rock-salt VN (Fm-3m, #225)
functional: the RPA on formation and cohesion (on PBE's orbitals)
formation energy by the RPA: -1.02 eV per atom
cohesive energy by the RPA: 5.98 eV per atom
observed: formation enthalpy = -217.9 kJ/mol (298 K, Kubaschewski thermochemical tables), cohesive energy = 293 kcal/mol

PtRhTe₂ (R3m, #160)
functional: the RPA on formation and cohesion (on PBEsol's orbitals)
formation energy by the RPA: -0.22 eV per atom

NaCdIn (P-6m2, #187)
functional: the RPA on formation and cohesion (on PBEsol's orbitals)
remark: from fcc In
formation energy by the RPA: -0.13 eV per atom

NaTl-type NaIn
functional: the RPA on formation and cohesion (on PBEsol's orbitals)
remark: from fcc In
formation energy by the RPA: -0.16 eV per atom

Li₂CuSb (F-43m, #216)
functional: the RPA on formation and cohesion (on PBEsol's orbitals)
formation energy by the RPA: -0.51 eV per atom
cohesive energy by the RPA: 2.72 eV per atom

TeO3 (R-3c)
functional: the RPA on formation and cohesion (on PBE's orbitals)
formation energy by the RPA: -0.92 eV per atom
cohesive energy by the RPA: 3.29 eV per atom
observed: formation enthalpy = -348 kJ/mol (298 K)

MgCu2-type CaAl₂
functional: the RPA on formation and cohesion (on PBEsol's orbitals)
formation energy by the RPA: -0.33 eV per atom
cohesive energy by the RPA: 2.97 eV per atom
observed: formation enthalpy = -100 kJ/mol

BaCd₂Ge₂ (I4/mmm, #139)
functional: the RPA on formation and cohesion (on PBEsol's orbitals)
formation energy by the RPA: -0.39 eV per atom
cohesive energy by the RPA: 2.58 eV per atom

rock-salt ZrC (Fm-3m)
functional: the RPA on formation and cohesion (on PBE's orbitals)
formation energy by the RPA: -1.01 eV per atom
cohesive energy by the RPA: 7.45 eV per atom
observed: formation enthalpy = -201.1 kJ/mol (298 K), cohesive energy = 7.93 eV per atom (NaCl type)

ScPt2Al (P63/mmc)
functional: the RPA on formation and cohesion (on PBEsol's orbitals)
formation energy by the RPA: -1.17 eV per atom

SrPdIn₄ (Cmcm, #63)
functional: the RPA on formation and cohesion (on PBEsol's orbitals)
remark: from fcc In
formation energy by the RPA: -0.50 eV per atom

Li₂PtGa (F-43m, #216)
functional: the RPA on formation and cohesion (on PBEsol's orbitals)
formation energy by the RPA: -0.64 eV per atom

Li₂MgZrO₄ (P2/c, #13)
functional: the RPA on formation and cohesion (on PBEsol's orbitals)
remark: from hcp Zr
formation energy by the RPA: -2.94 eV per atom

YAl₂ (Fd-3m, #227)
functional: the RPA on formation and cohesion (on PBEsol's orbitals)
formation energy by the RPA: -0.60 eV per atom
cohesive energy by the RPA: 4.08 eV per atom
observed: formation enthalpy = -160 kJ/mol (give or take 0.026, at 298 K, by high-temperature Calvet calorimetry)

Li₂CaMgN₂ (P2₁/m, #11)
functional: the RPA on formation and cohesion (on PBEsol's orbitals)
formation energy by the RPA: -0.68 eV per atom
cohesive energy by the RPA: 3.26 eV per atom

Li5Ga2 (R-3m)
functional: the RPA on formation and cohesion (on PBEsol's orbitals)
formation energy by the RPA: -0.26 eV per atom
cohesive energy by the RPA: 2.06 eV per atom